rhombohedral Sb (R-3m)
functional: LDA
remark: doubtful: the k-mesh, or the interpolation on it, may be too coarse
density of states within about 0.2 eV of the Fermi level: 0.084 states/eV per atom

monoclinic HfWO5 (Pm), under biaxial strain of +3% in the (100) plane
functional: WC
remark: doubtful
density of states within about 0.2 eV of the Fermi level: 0.077 states/eV per atom

La3Tl (Pm-3m)
functional: vdW-DF-cx
density of states within about 0.2 eV of the Fermi level: 1.427 states/eV per atom
mean Fermi velocity: 2.771 10⁵ m/s

hexagonal close-packed Pt
functional: WC
density of states within about 0.2 eV of the Fermi level: 1.855 states/eV per atom
mean Fermi velocity: 3.821 10⁵ m/s

tetragonal SrFeNO2 (P4/mmm), under biaxial strain of -2% in the (001) plane
functional: PBE
density of states within about 0.2 eV of the Fermi level: 0.449 states/eV per atom
spin polarisation near the Fermi level: 2.09 %
largest spin moment on one atom: 2.104 μB
energy relative to the unstrained cell: 8.488 meV/atom
mean in-plane stress, positive in tension: -5.832 GPa

B1 TaC
functional: WC
density of states within about 0.2 eV of the Fermi level: 0.314 states/eV per atom
mean Fermi velocity: 9.555 10⁵ m/s

Mg4P2Se (P4/mmm)
functional: LDA (VWN)
density of states within about 0.2 eV of the Fermi level: 0.425 states/eV per atom

NaCl-type HgTe, initially R-3m
functional: PBEsol
density of states within about 0.2 eV of the Fermi level: 0.559 states/eV per atom
mean Fermi velocity: 8.730 10⁵ m/s
shear modulus (Hill average): 19.58 GPa
Young's modulus (Hill average): 52.94 GPa
Poisson's ratio (Hill average): 0.352
longitudinal speed of sound in a polycrystal: 2.920 km/s
expt.: HgTe (F-43m): shear modulus = 14.6 GPa (290 K, Hill average from single-crystal stiffnesses), Young's modulus = 39.4 GPa (290 K, Hill average from single-crystal stiffnesses), Poisson's ratio = 0.344 (isotropic average of measured elastic constants), longitudinal speed of sound = 2.76 km/s (298 K)